First-principles data

Crystal  Symmetry  measured  Theory  Result
lead(II) telluride  I4/mmm, no. 139  PbTe (Fm-3m): refractive index = 5.5 (infrared, over 3.5-40 um), electronic permittivity = 32.8  r2SCAN+rVV10 shifted to the HSE06 gap  long-wavelength limit of the optical refractive index n$_∞$ 4.12; electronic part of the relative permittivity (ε$_{el}$) 17.0; optical constant n at 589 nm 7.23; static electronic birefringence 0.819; birefringence (λ = 589 nm) 3.704; E$_{onset}$ (direct absorption, α = 1/μm) 1.73 eV
copper(I) gallium oxide  I$\bar{4}$2d, no. 122  -  r²SCAN  wavelength of the dip in reflectivity 610 nm; reflectance R(λ$_{dip}$) 10 %